Mn4CoIr7Al4 (space group P-43m) by PBEsol → net magnetic moment 1.00 μB/atom
B2 TiRu, [111] axis strained uniaxially by -0.5% by PBEsol → volume 14.1 Å³/atom; vs measured: unstrained TiRu (Pm-3m): volume = 14.42 Å³/atom (diffraction)
La2InO2 (space group I4/mmm), +1.6% equibiaxial strain in (001), other strain components zero by r2SCAN (remark: doubtful: the average over energy may be far from the value at the Fermi level itself, and can even change the other way) → density of states within about 0.2 eV of the Fermi level 0.905 states/eV per atom
Mn6S4SeTe (space group Cm), +1.5% [001] uniaxial strain, lateral dimensions fixed by SevenNet-0 (machine-learned potential) (remark: not the ground state) → energy relative to the unstrained cell 1.368 meV/atom, uniaxial stress, positive in tension 1.199 GPa
Ni7Ge (space group P-6m2), biaxially strained by +3.6% in the (0001) plane by HISS → density of states within about 0.2 eV of the Fermi level 0.340 states/eV per atom, spin polarisation near the Fermi level -33.89 %, largest spin moment on one atom 0.959 μB, energy relative to the unstrained cell 44.18 meV/atom, mean in-plane stress, positive in tension 9.322 GPa
NiAu (space group R-3m) by PBEsol → volume 13.9 Å³/atom
Ni4S (space group P-42_1c) by PBEsol → density 8.261 g/cm³, mean distance to the nearest neighbour 2.161 Å, lattice constant a 4.626 Å, lattice constant c 5.013 Å, mean distance from the Ni site to its 2 nearest neighbours 2.174 Å
Mg2Ge2P3As (space group Pm), P1 order with 58% unlike pairs by PBEsol → energy relative to the C2 order 76.16 meV/atom
GeSi5 (space group P3m1), +2.4% uniaxial strain along [11-20] by B3LYP → calculated band gap 1.24 eV
MgZrF6 (space group P4/mmm), +1.6% biaxial strain in the (001) plane by SevenNet-0 (machine-learned potential) → volume 17.7 Å³/atom
1T-TiS2, [0001] axis strained uniaxially by -1% by r2SCAN+D3(BJ) → calculated smallest direct gap 0.642 eV
Sc2HfN3 (space group P-3m1) by HSE06 (remark: doubtful: it includes the strain energy of another functional's geometry) → formation energy -2.11 eV/atom
BaAg2SnSe3Te (space group P1) by r2SCAN → formation energy -0.81 eV/atom
Co4Ag3 (space group R-3m), +0.75% uniaxial strain along [11-20] by PBEsol → volume 13.3 Å³/atom
InGaSSe (space group Pmn21), +1% biaxial strain in the (001) plane by GW (G0W0@PBEsol) → calculated band gap 2.22 eV
SnMgSeTe (space group P6_3mc) by rev-vdW-DF2 → hole mass (harmonic mean over directions) 0.470 m_e
BaBi2S4 (space group Cmcm) by PBEsol → volume 26.7 Å³/atom
NiAgCu2Al6 (space group P3m1) by LDA → formation energy -0.28 eV/atom
CaZn2O3 (space group Pmmn) by HSE06 → calculated band gap 3.42 eV
MnS (space group P6_3mc) by LDA (remark: not the ground state) → net magnetic moment 2.46 μB/atom
CO2 phase III, [100] axis strained uniaxially by -2.4% by GLLB-SC → hole mass (harmonic mean over directions) 3.720 m_e
Hf9Co11 (space group I4/m) by r2SCAN → density 12.72 g/cm³, mean distance to the nearest neighbour 2.577 Å, lattice constant a 9.481 Å, lattice constant c 6.548 Å, mean distance from the Co site to its first shell of neighbours 2.724 Å
gurimite (Ba3V2O8), +2% equibiaxial strain in (0001), other strain components zero by GW (G0W0@r2SCAN) → calculated band gap 6.22 eV; vs measured: unstrained Ba3V2O8 (R-3m): band gap = 3.8 eV (powder, diffuse reflectance)
Mg2PdO4 (space group Cmmm) by PBEsol (remark: doubtful) → mean electron effective mass 0.93 m_e